Computed values

Al4PN3 in P-43m, cubic; LDA; B0: 163 GPa
Pt2Si (diplatinum silicide) in Fm-3m, cubic; MACE-MPA-0 (machine-learned potential); B0: 192 GPa
L12 titanium trialuminide; PET-OMat-S (machine-learned potential); B0: 101 GPa [observed: TiAl3 (I4/mmm): bulk modulus 97 GPa (ultrasonic pulse echo)]
Fe2CoPt2Ni3 in Pmm2; PET-OMat-S (machine-learned potential); B0: 130 GPa